Computed values

Measurements on TiO2 (I41/amd) find a thermal conductivity of 13.9 W/(m K) (film, 345 nm, in the basal plane, 295 K, beam-offset time-domain thermoreflectance) and a thermal conductivity of 4.3 W/(m K) (film, 345 nm, along c, 295 K, time-domain thermoreflectance). Measurements on TiO2 (anatase, I41/amd) find a thermal conductivity of 5.7 W/(m K) (300 nm polycrystalline sputtered film, through-thickness, electrical conductivity below 3 S/m, pulsed light heating thermoreflectance). Calculations on anatase TiO2 (I41/amd) ([110] axis strained uniaxially by +0.5%) with r²SCAN yield a lowest optical phonon at the zone centre (negative if imaginary) of 148.7 cm⁻¹, a mean lattice thermal conductivity at 300 K of 11.68 W/(m K), a lattice thermal conductivity across the c axis at 300 K of 13.92 W/(m K), a lattice thermal conductivity along the c axis at 300 K of 7.190 W/(m K) and a mean lattice thermal conductivity at 300 K with a single isotope of each element of 11.72 W/(m K).
With r2SCAN+rVV10+SOC, we obtain for InGa2As2Sb (Cm) a formation energy of -0.27 eV/atom.
Calculations on Fr2BaCl4 (I4/mmm) with BLYP+SOC yield a formation energy of -2.25 eV/atom.
With r2SCAN+D3(BJ), we obtain for TlHTe (P-1) a highest zone-centre vibration of the computed cell of 4330 cm⁻¹.
When unstrained ZnS (sphalerite, F-43m) is measured, the band gap is 3.7 eV (0 K). Calculations on 15R-ZnS (+4.5% (0001) biaxial strain) with HSE (remark: doubtful: a label or description may not fit the structure that was computed) yield a calculated smallest direct gap of 3.003 eV.
Calculations on ZnZrRuRh (F-43m) with HSEsol yield a density of states within about 0.2 eV of the Fermi level of 0.495 states/eV per atom, a mean Fermi velocity of 6.006 10⁵ m/s, a shear modulus (Hill average) of 84.08 GPa, a Young's modulus (Hill average) of 221.7 GPa, an elastic constant C11 of 302.5 GPa and an elastic constant C12 of 154.3 GPa.
Calculations on Cd3Sb2 (P-3m1) (same cell size and shape as In3Sb2) with SCAN yield a density of states within about 0.2 eV of the Fermi level of 0.397 states/eV per atom.
With r²SCAN, we obtain for Yb2ScInO (P4/mmm) a formation energy of -1.78 eV/atom.